First-principles data

Task: estimate the DFT (PBE) result for ErTa2B6 in P6/mmm.
Answer: volume per atom 9.9 Å3/atom

Q: What does DFT (r2SCAN) give for Mo8P5 in Pm?
A: The volume per atom is 14.3 Å3/atom.
When it is measured, the volume is 14.29 Å³/atom (diffraction).

Q: What does r2SCAN+rVV10 give for LuSCl in Pmmn?
A: The calculated E_gap is 3.15 eV.

Q: What does DFT (r2SCAN) give for Ga2CdZr4 in Cmmm?
A: The net magnetic moment μ is 0.00 μ_B/atom.

Q: What does r2SCAN+rVV10 give for KTl2CO3Cl in P6_3/mmc?
A: The elastic shear modulus is 13 GPa and the E-modulus is 34 GPa.

Task: estimate the DFT (PBE) result for Mn5Rb2Te6 in Cm.
Answer: net magnetic moment μ 0.00 μ_B/atom

Q: What does DFT (r2SCAN) give for NaRuAs in P21/c?
A: The formation enthalpy is -0.22 eV atom⁻¹.

Task: estimate the r2SCAN+rVV10 result for CaHI in P4/nmm.
Answer: E_exf per unit area 14.3 meV/Å²

Q: What does r2SCAN+U give for PdCoF6 in R-3?
A: The calculated smallest valence-to-conduction band separation at the same k-point is 1.52 eV.

Task: estimate the DFT (r2SCAN) result for Au2K2Cs2O in I4/mmm.
Answer: net magnetic moment μ 0.00 μ_B/atom

Q: What does DFT (r2SCAN) give for Mg4P2Te in Fd-3m?
A: The ρ is 2.75 g/cm^3, the energy relative to competing phases is 11 meV/atom and the crystal binding energy relative to isolated atoms is 3.15 eV atom⁻¹.

Q: What does DFT (r2SCAN) give for Tl2Rh3Y in C2/m?
A: The ρ is 12.33 g/cm^3, the crystal binding energy relative to isolated atoms is 4.48 eV atom⁻¹ and the density of states at the Fermi energy is 0.38 per eV per atom.